Calculated properties

Compound  Symmetry  System  Functional  Volume per atom [Å³/atom]  lab value
CrMnO4  Cmmm  -  PET-OMat-S (machine-learned potential)  9.8  CrMnO4 (Cmcm): volume = 12.84 Å³/atom (298 K, diffraction)
alpha-tin  Fd-3m  -  SevenNet-l3i5 (machine-learned potential)  36.8  volume = 34.19 Å³/atom (diffraction)
Sr2PtTeO6  I4/m  +1.5% (100) biaxial strain  SevenNet-l3i5 (machine-learned potential)  14.1  -
rock-salt yttrium arsenide  -  -  r2SCAN  24.7  volume = 24.21 Å³/atom (diffraction)
lead bromide (PbBr2)  Cmce  +0.5% (001) biaxial strain  rev-vdW-DF2  36.3  unstrained PbBr2 (Pnma): volume = 30.32 Å³/atom (diffraction)
Rh3Pb2S2  R-3m  -  SevenNet-0 (machine-learned potential)  19.7  -
Pb3CdSn2S6  Cmmm  -1.5% (100) biaxial strain  r2SCAN  24.4  -
Sr3HfTi2O9  Cmmm  pressure: 2 GPa  LDA  12.0  -
Ta2NbN3  P-62m  -  PBE  11.5  -
Fe2Co3Ni3  Fmmm  -  PBEsol  10.6  -
Cd3SeTe2  C2/m  -  LDA  25.0  -
TaNb3C3  R3m  -  r2SCAN  12.4  -
GeBiSbS4  I-4m2  -  PBE  24.4  -
CuFe2Co2Ni7  P-4m2  -  PBEsol  10.6  -
BaNCTeCl  P21/m  +2.4% biaxial strain in the (100) plane  PET-OMat-S (machine-learned potential)  29.0  -
KCo2In9  P6/mmm  -  PET-MAD-S 1.6 (machine-learned potential)  23.4  volume = 23.63 Å³/atom (293 K, diffraction)